Simulation summary

- NaAuSb2 (Pna21): hybrid DFT (HSE06) theoretical E$_{gap}$ 0.46 eV
- Li$_2$BeSiO$_4$ (I$\bar{4}$, tetragonal): hybrid DFT (HSE06) theoretical E$_{gap}$ 8.22 eV
- LiBe$_2$AlS$_4$ (Pc, monoclinic): evGW0 theoretical E$_{gap}$ 5.89 eV
- RuN3Cl2 (C2/m): DD-r2SCANH with spin-orbit coupling theoretical E$_{gap}$ 4.28 eV
- CuIn$_4$Se$_6$ (P1, triclinic): hybrid DFT (HSE06) theoretical E$_{gap}$ 1.62 eV
- MgIn2GeN4 (I-4): r2SCAN+rVV10 theoretical E$_{gap}$ 1.26 eV
- NiRuAl$_2$ (P4/mmm, tetragonal): DFT (r2SCAN) theoretical E$_{gap}$ 0.00 eV
- Sc$_2$Cu$_3$Sb$_3$ (Imm2, orthorhombic): DFT (r2SCAN) theoretical E$_{gap}$ 0.00 eV
- Pt$_2$GeO$_6$ (Pnnm, orthorhombic): hybrid DFT (HSE06) theoretical E$_{gap}$ 2.33 eV
- CsKMgCl$_4$ (Pnma, orthorhombic): DD-r2SCANH with spin-orbit coupling theoretical E$_{gap}$ 9.05 eV
- CsGaSb4 (Pnma): hybrid DFT (HSE06) theoretical E$_{gap}$ 0.89 eV
- Sn$_2$SbS$_2$I$_3$ (Cmc2$_1$, orthorhombic): HSE06+D3 theoretical E$_{gap}$ 1.26 eV [lab value: Sn2SbS2I3 (Cmcm): band gap = 1.5 eV (photoconductivity)]
- AlGe$_2$Si$_2$As (Pmn2$_1$, orthorhombic): hybrid DFT (HSE06) theoretical E$_{gap}$ 1.20 eV
- Pt$_2$SnO$_6$ (Pm, monoclinic): hybrid DFT (HSE06) theoretical E$_{gap}$ 2.98 eV
- Cs$_2$WO$_3$(SeO$_3$) (Pnma, orthorhombic): hybrid DFT (HSE06) theoretical E$_{gap}$ 4.80 eV
- AuIrS$_2$ (R$\bar{3}$m, rhombohedral): hybrid DFT (HSE06) theoretical E$_{gap}$ 2.08 eV